Crystal & Space group & System & experiment & Theory & Remark & Result \\
\hline
V3WO8(010) slab & Cmmm & - & - & r²SCAN & - & adsorption energy of whole H2O in r2SCAN -1.07 eV \\
V5O12 & C2 & - & - & r2SCAN+U & the magnetic order is undecided & net moment 0.06 μB per atom \\
YInSe2 & R-3m & - & - & DD-r2SCANH with spin-orbit coupling & - & computed band gap 1.40 eV \\
Sc5Pd4Pt5ZnSn4(120) slab & I-4 & - & - & r²SCAN & - & surface energy 1.23 J/m² \\
Sr4Bi2O & I4mm & - & - & r2SCAN+rVV10 & - & density 5.95 g/cm³; energy above competing phases -72 meV/atom; cohesive energy 3.97 eV/atom \\
Ca3Sn2Se5 & I4/mmm & - & - & HSE06 & - & computed least direct gap 0.41 eV; computed band gap with spin-orbit coupling 0.35 eV \\
KGd2Ru8Si4As4 & P4/mmm & - & - & r²SCAN & - & volume 20.5 Å³ per atom \\
BaZrSeS2 & P4/mbm & - & - & r2SCAN+rVV10 & - & density 4.79 g/cm³; cohesive energy 5.48 eV/atom \\
CsTi3O6 & Cm & - & - & r²SCAN & - & density 3.75 g/cm³; energy above competing phases 20 meV/atom; cohesive energy 6.27 eV/atom \\
Ru3Ga2Al2 & I4/mmm & - & - & r²SCAN & - & energy of formation -0.55 eV per atom \\
Nb2B3Sb & Cmcm & - & - & r2SCAN+rVV10 & - & volume 13.1 Å³ per atom \\
Hf16Nb17Ge15 & Cm & neutral Nb vacancy & - & r²SCAN & - & change of the net moment by a vacancy 0.00 μB \\
CuGa2AsTe2 & I-4m2 & - & - & r2SCAN+rVV10 & - & energy of formation -0.34 eV per atom \\
BaLaZr3Ru2SnS & P4/nmm & - & - & r²SCAN & - & volume 25.0 Å³ per atom \\
PtCuZn2 & I4/mmm & - & - & r²SCAN & - & density 12.07 g/cm³; energy above competing phases -11 meV/atom; cohesive energy 3.53 eV/atom; states at Fermi level 0.29 per eV per atom \\
BeAl35C26As & Cm & - & - & r²SCAN & - & energy of formation -0.21 eV per atom \\
Th13N14 & P-1 & - & - & r²SCAN & - & surface energy of the lowest termination of the easiest face 0.92 J/m²; work function of the lowest termination of the easiest face 1.92 eV \\
GeSi11C12 & R3m & - & - & HSE06+D3 & - & computed band gap with spin-orbit coupling 3.22 eV; density 3.57 g/cm³; energy above competing phases 30 meV/atom \\
Sr2Cu(AsO4)2 & C2/m & - & - & r2SCAN+U & - & shear modulus 20 GPa; Young's modulus 54 GPa \\
Y4Al2O9 & P21/c & - & volume = 13.60 Å³/atom (293 K, diffraction) & r²SCAN & - & volume 13.6 Å³ per atom \\
Cu3Ga2IrO6(13-1) slab & C2/m & on: cation & - & r²SCAN & - & adsorption energy of CO on a metal or metalloid ion -2.96 eV; adsorption energy of H2O on a metal or metalloid ion -1.35 eV; adsorption energy of CO on a metal or metalloid ion less that of H2O -1.61 eV \\
CdPd7BrF15(110) slab & P1 & - & - & r²SCAN & may be polar & surface energy 0.58 J/m² \\
AgAu2Al3O6 & C2/m & - & - & r²SCAN & - & bulk modulus 187 GPa \\
PdHfF8 & C2/m & - & - & r2SCAN+rVV10 & - & bulk modulus 39 GPa \\